Benchmark for KTP-type TlTiO(PO4)

Volume
- calculated, r2SCAN: 13.9 Å³/atom
- calculated, r²SCAN+D4: 14.03 Å³/atom
- calculated, revPBE: 14.85 Å³/atom
- calculated, LDA: 13.36 Å³/atom
- calculated, HSEsol: 13.57 Å³/atom
- calculated, PBE0: 13.95 Å³/atom
- calculated, r²SCAN+rVV10: 13.71 Å³/atom
- calculated, RPBE: 15 Å³/atom
- calculated, BLYP: 14.85 Å³/atom
- calculated, PBEsol: 13.84 Å³/atom
- calculated, B3LYP: 14.34 Å³/atom
- calculated, PBE: 14.42 Å³/atom
- calculated, HSE06: 13.96 Å³/atom
- calculated, r²SCANh: 13.81 Å³/atom
- expt.: 13.72 Å³/atom (293 K, diffraction)

Density
- calculated, r2SCAN: 5.42 g/cm³
- expt.: 5.41 g/cm³ (single crystal)